| Formula | Space group | System | Method | Remark | Result | experiment |
|---|---|---|---|---|---|---|
| Li2CdSnPb2 | R3m, no. 160 | - | DFT-PBE | without LO-TO splitting | maximum zone-center phonon frequency (no LO-TO splitting) 285 cm^-1 | - |
| ordered In0.5Ga0.5N | P3m1, no. 156 | ordering with P3m1 symmetry, 12% of pairs unlike | PET-OMat-S (machine-learned potential) | - | configurational energy relative to the ordered P3m1 structure containing 25% unlike pairs 0.253 meV atom⁻¹ | - |
| In4NPAs2 | Pm | +1.2% uniaxial strain along [010] | DFT-PBE | - | distance from indium to the furthest atom in its first coordination sphere 2.649 Å; avg. transverse strain ε_T -0.314 % | - |
| PbReO3 | P63mc | - | DFT-r2SCAN | - | mean density of states in a window of roughly ±0.2 eV centred on E_F 0.424 states/eV per atom | - |
| CdZnSn2O6 | R3, no. 146 | - | DFT-PBE | - | unit-cell edge length a 5.469 Å; c 14.69 Å; density 6.694 g/cc; mean NN distance 2.082 Å | - |
| Sr3HfTi2O9 | P4/mmm | - | DFT-PBE | doubtful | m_h* (harmonic average over directions) 1.671 m_e | - |
| MnP-type ZrTe | - | uniaxially strained by +1% along [100], zero transverse strain | DFT-PBE | - | mean density of states in a window of roughly ±0.2 eV centred on E_F 0.404 states/eV per atom; strain-induced change in total energy 0.698 meV atom⁻¹; uniaxial stress σ (positive in tension) 1.232 GPa | - |
| Ga4N3As | P3m1, no. 156 | -3% uniaxial deformation along [1-100] | DFT (LDA) | - | mean atomic volume 13 A^3/atom | - |
| LaRu3Si2 | P6/mmm | +3% uniaxial strain along [0001] | DFT-PBE | - | avg. transverse strain ε_T -1.099 % | - |
| Hf3ZrS6Se2 | Pm, no. 6 | under biaxial strain of +1.5% in the (001) plane | r²SCAN+rVV10 | - | m_h* (harmonic average over directions) 0.618 m_e | - |
| MgAu2SiS4 | Pmn2_1, no. 31 | - | PET-OMat-S (machine-learned potential) | - | shear modulus (VRH average) 8.10 GPa; Hill-averaged Young's modulus 19.89 GPa; Poisson's ratio (Hill) 0.228; aggregate compressional wave velocity V_P 2.125 km s⁻¹; transverse sound velocity v_t of the polycrystalline aggregate 1.262 km s⁻¹; θ_D^el 145.4 K | - |
| MgIn2O4 | Fd-3m | on the lattice of CdIn2O4 | DFT-PBEsol | - | frequency of the lowest Γ-point optical mode (negative values denote imaginary frequencies) 86.54 cm^-1; average electronic part of the relative permittivity 4.202; long-wavelength index of refraction (isotropic average) 2.050; optical birefringence (extraordinary minus ordinary) 0.000 | - |
| wurtzite InP | - | - | r²SCAN+rVV10 | - | mean atomic volume 25 A^3/atom | InP (F-43m): volume = 25.03 Å³/atom (diffraction) |
| Li2TaSbO6 | P4/m | - | SevenNet-l3i5 (machine-learned potential) | - | stiffness matrix element C44 69.62 GPa | - |
| B-phase VO2 | - | -2% uniaxial deformation along [100] | MACE-MPA-0 (machine-learned potential) | - | mean atomic volume 12 A^3/atom | unstrained VO2 (C2/m): volume = 11.42 Å³/atom (diffraction) |
| AgNS2 | Imm2, no. 44 | under an applied pressure of 4 GPa | r²SCAN+D3(BJ) | - | mean density of states in a window of roughly ±0.2 eV centred on E_F 0.400 states/eV per atom; mean magnitude of the group velocity on the Fermi surface 4.962 10⁵ m/s | - |
| ordered WS1.25Se0.75 | Pm, no. 6 | under biaxial strain of -0.5% in the (001) plane | GW (G₀W₀@PBE) | - | theoretical E_g 1.2 eV | - |
| BaTiO3 | Amm2 | +2.4% biaxial strain in the (100) plane, other dimensions held | revPBE | - | strain-induced change in total energy 6.446 meV atom⁻¹; mean in-plane stress σ_∥ (positive = tensile) 2.857 GPa | - |
| EuFe2PAs | I4mm, no. 107 | -2.4% uniaxial deformation along [100] | DFT-PBE | - | max. atomic spin moment m_s 6.497 μ_B; strain-induced change in total energy 4.844 meV atom⁻¹; uniaxial stress σ (positive in tension) -3.945 GPa | - |
| WC2SiO8 | Pm, no. 6 | - | DFT-r2SCAN | - | mean atomic volume 11 A^3/atom | - |
| ZnTe | F-43m, no. 216 | - | DFT-PBE | without LO-TO splitting | maximum zone-center phonon frequency (no LO-TO splitting) 167 cm^-1 | highest zone-centre phonon = 177 cm⁻¹ (zinc blende, single crystal, 300 K, off-resonance Raman) |
| WMoS2Te2 | - | 2D form, both in-plane lattice constants changed by +4% | DFT-PBE | - | strain-induced change in total energy 40.42 meV atom⁻¹; average in-plane stress σ_2D (+ tensile, − compressive) 4.564 N/m | - |
| Sr2TiNbO6 | P4/mmm, no. 123 | under an applied pressure of 4 GPa | DFT-PBE | - | unit-cell edge length a 3.973 Å; c 7.935 Å; density 5.461 g/cc; mean NN distance 2.128 Å; d_min(Nb–first shell) 1.987 Å; distance from niobium to the furthest atom in its first coordination sphere 2.000 Å | - |
| Fe2CoNiB4 | Pm, no. 6 | under biaxial strain of +1% in the (010) plane | DFT-PBEsol | - | net spin moment 0.1 Bohr magnetons per atom | - |
| SnSi5C6 | P3m1, no. 156 | - | DFT-PBE | - | unit-cell edge length a 3.177 Å; c 15.68 Å; density 4.014 g/cc; mean NN distance 1.908 Å | - |
| wurtzite GaAs | P6_3mc, no. 186 | -2.25% uniaxial deformation along [11-20] | rev-vdW-DF2 | - | mean atomic volume 23 A^3/atom | unstrained GaAs (F-43m): volume = 22.59 Å³/atom (diffraction) |
| Cs2HF | R-3m, no. 166 | +2.4% uniaxial deformation along [0001] | DFT-PBE | - | strain-induced change in total energy 0.903 meV atom⁻¹; uniaxial stress σ (positive in tension) 0.448 GPa | - |
| GaGeSiO6 | P2 | -0.75% biaxial strain in the (010) plane | MACE-MPA-0 (machine-learned potential) | - | mean atomic volume 17 A^3/atom | - |
| Fe2Rh3B2C2 | P6_3/mmc, no. 194 | - | DFT-PBE | - | mean atomic volume 10 A^3/atom | - |
| MnAu2 | I4/mmm, no. 139 | +2.4% biaxial strain in (001), no Poisson relaxation | DFT-PBEsol | - | net spin moment 1.4 Bohr magnetons per atom | unstrained MnAu2 (tetragonal, I4/mmm): saturation moment per atom = 1.16 μB (in a saturating field, field-induced ferromagnetic state, extrapolated to infinite field and 0 K, magnetization) |
| KAuS | Cmcm, no. 63 | -0.8% uniaxial deformation along [001] | DFT-PBEsol | - | mean atomic volume 27 A^3/atom | unstrained KAuS (Cmcm): volume = 26.89 Å³/atom (diffraction) |
| Pb2ZnSe3 | I4/mmm, no. 139 | - | DFT-PBE | doubtful | mean density of states in a window of roughly ±0.2 eV centred on E_F 0.036 states/eV per atom | - |